Simulation summary

compound; symmetry; system; expt.; method; remark; result
Sc2SiO5; Cmc21; -; -; MACE-MPA-0 (machine-learned potential); without LO-TO splitting; top zone-centre optical mode 793 cm-1
rhombohedral NaBiHf₂O₆; R3, #146; at the lattice parameters of NaBiTi₂O₆; -; r²SCAN+rVV10; -; m_h* (harmonic average over directions) 2.130 m_0
RhAg3Sn4; P2/m; -; -; GGA-PBEsol; -; enthalpy of formation -0.12 eV per atom
orthorhombic Ti₂PtNiSi₂; Pmn2₁, #31; -; -; SevenNet-l3i5 (machine-learned potential); -; volume per atom 14.2 A^3/atom
WTiSe₃Te; -; 2D sheet, -0.75% in-plane biaxial strain; -; GGA-PBEsol; doubtful; WF 5.47 eV
rhombohedral Ni₃Cu₃Sn₂; R3̄m, #166; -; -; GGA-PBE; -; density of electronic states g(E) within roughly 0.2 eV on either side of the Fermi level 0.433 states/eV per atom
LaAlO3; I4/mcm; +2% biaxial strain in the (001) plane; -; GGA-PBE; without LO-TO splitting; top zone-centre optical mode 715 cm-1
monoclinic VSeO₄; P2₁/c, #14; FM; -; GGA-PBEsol; -; enthalpy of formation -1.58 eV per atom
orthorhombic TiGeSi; F222, #22; uniaxial strain ∥ [001]: +3%; -; GGA-PBE; -; "cell parameter a 4.897 Å; cell length b 8.457 Å; length of lattice vector c 8.961 Å; calculated density 5.319 g/cm^3; average nearest-neighbour interatomic distance 2.643 Å; shortest Si–neighbor distance in the first coordination shell 2.638 Å"
tetragonal Li₂InFeO₄; I4̄m2, #119; -; -; SevenNet-0 (machine-learned potential); -; lowest zone-center optical phonon frequency (negative if imaginary) 100.4 cm-1
orthorhombic SiSe2; Ibam; -1.5% biaxial strain in the (100) plane; -; PBEsol+D3(BJ); -; electron band mass 0.66 m_0
tetragonal ScInN₂; P4/mmm, #123; uniaxial strain ∥ [110]: +1.2%; -; GGA-PBE; -; mean strain normal to the load axis -0.337 %
CdI2-type tin diselenide; -; -1.5% (0001) biaxial strain, out-of-plane dimension fixed; unstrained SnSe2 (P-3m1): smallest direct gap = 1.62 eV (optical measurement); r²SCAN+D3(BJ); -; computed direct gap E_g,dir 1.502 eV
InGa4AlP6; R3; +2% biaxial strain in the (0001) plane, other dimensions held; -; DFT-LDA; -; computed band-gap energy 0.90 eV
trigonal HgTiNSb; P3m1, #156; -; -; DFT-LDA; doubtful; density of electronic states g(E) within roughly 0.2 eV on either side of the Fermi level 0.151 states/eV per atom
trigonal TiSn₂S₃Se₃; P3m1, #156; -1.6% (0001) biaxial strain; -; vdW-DF; -; volume per atom 25.6 A^3/atom